Simulation summary

| Compound | Symmetry | System | experiment | Theory | Calculated direct band gap [eV] |
|---|---|---|---|---|---|
| SiSn | P6_3mc, no. 186 | at 2 gigapascals | - | PBE0@PBE | 1.331 |
| zinc-blende BN | - | - | BN (hexagonal layered, P63/mmc): smallest direct gap 6.36 eV (film, 300 K, photocurrent excitation spectroscopy) | GW (G0W0 from PBE) | 10.90 |
| SnSi5 | C2/m, no. 12 | - | - | HSE06@PBE | 0.905 |
| HYO2 | Pmn21 | - | - | HSE06@PBE | 6.650 |